Calculated properties

## rhombohedral Ca2Rh3Si (R-3m, No. 166), (01-12) surface plane
RPBE results
non-dissociative N2 adsorption energy with the RPBE functional: -0.70 eV

## orthorhombic Ga2SiSe (Pna2_1, No. 33)
r²SCAN results
crystal density: 4.42 g/cm3
ΔE vs. competing phases: 49 meV atom⁻¹
energy of cohesion: 3.52 eV/atom

## UFeIr2 (P4/mmm), (111) surface
r²SCAN results
surface formation energy: 1.9 J/m²

## tetragonal GaTiSbO6 (P4_2nm, No. 102)
r²SCAN results
compression modulus: 221 GPa

## orthorhombic OsSe2 (Pnnm, No. 58)
r²SCAN results
average volume per atom: 19 Å^3/atom
expt.: OsSe2 (Pa-3): volume = 17.52 Å³/atom (diffraction)

## orthorhombic Mg2VN3 (Cmc2_1, No. 36)
derived from a search for surface states (r2SCAN) results
semi-local surface gap normalised to the bulk value, Eg,surf/Eg,bulk: 99 %

## monoclinic Zr3Sn4Sb2 (C2, No. 5)
r²SCAN results
average volume per atom: 23 Å^3/atom

## monoclinic SnNbO4 (C2/c, No. 15)
HSE results
calculated bandgap: 2.6 eV

## tetragonal MnZn2 (I4_1/amd, No. 141)
r²SCAN results
average energy of a set of vacancies: 0.89 eV

## orthorhombic NiPdGe (Pnma, No. 62), (101) surface plane, no spin
r²SCAN results
WF: 4.7 eV

## orthorhombic Lu2H3As3O9 (Pnma, No. 62)
r²SCAN results
average volume per atom: 12 Å^3/atom

## BaAg2Ge2 (I4/mmm), (103) surface
r²SCAN results
WF: 3.5 eV